rutile NiF2 (P42/mnm): theory against experiment

C44. Calculations give 39.3 GPa with rev-vdW-DF2, 38 GPa with revPBE, 45.3 GPa with HSE06, 45.6 GPa with PBE0, 44.5 GPa with r²SCAN+D4, 39.6 GPa with vdW-DF3-opt2, 44.3 GPa with r2SCAN, 48.4 GPa with r²SCAN0, 41.9 GPa with LDA, 37.7 GPa with vdW-DF2, 41.2 GPa with PBEsol, 39.4 GPa with PBE, 44.5 GPa with B3LYP and 38.2 GPa with rVV10. In the lab it is 46.5 GPa (300 K, ultrasonic pulse superposition).

Lattice constant c. Calculations give 3.08 Å with optB86b-vdW, 2.991 Å with LDA, 3.041 Å with PBEsol, 3.058 Å with r²SCAN0, 3.083 Å with HSE06, 3.164 Å with vdW-DF2, 3.103 Å with B3LYP, 3.073 Å with revTPSS, 3.137 Å with RPBE, 3.095 Å with PBE, 3.072 Å with r²SCAN+U, 3.058 Å with OFR2, 3.063 Å with r2SCAN and 3.081 Å with PBE0. Experiment gives 3.083 Å (rutile), 3.084 Å (tetragonal), 3.084 Å (diffraction) and 3.08 Å (rutile).

Thermal expansion at 300 K. Calculations give 7.6 10⁻⁶/K with r²SCAN+U, quasi-harmonic to first order and 7.9 10⁻⁶/K with r²SCAN+U. Experiment gives 7.2 10⁻⁶/K (rutile, in the basal plane, 298 K).